compound	symmetry	system	functional	result	experiment
Cd3Zn2STe4	Cm, #8	-1.2% biaxial strain in the (010) plane	HSE06	calculated smallest valence-to-conduction band gap at the same k-point 1.729 eV; strain-induced change in total energy 2.268 meV atom⁻¹; average in-plane stress (σxx + σyy)/2 (tensile > 0) -0.996 GPa	-
MgAg2SnSe4	P-42m	-1.5% uniaxial strain along [001]	HSE06	calculated smallest valence-to-conduction band gap at the same k-point 0.976 eV; strain-induced change in total energy 0.543 meV atom⁻¹; stress along the uniaxial loading direction (positive for tension) -0.412 GPa	-
SrAl2O4	Pnma	at 10 GPa	HSE06	calculated smallest valence-to-conduction band gap at the same k-point 6.324 eV	SrAl2O4 (P21) at ambient pressure: band gap = 6.5 eV
AlPS4 (aluminium thiophosphate)	I-4, #82	-	MN12-SX	calculated smallest valence-to-conduction band gap at the same k-point 3.948 eV	-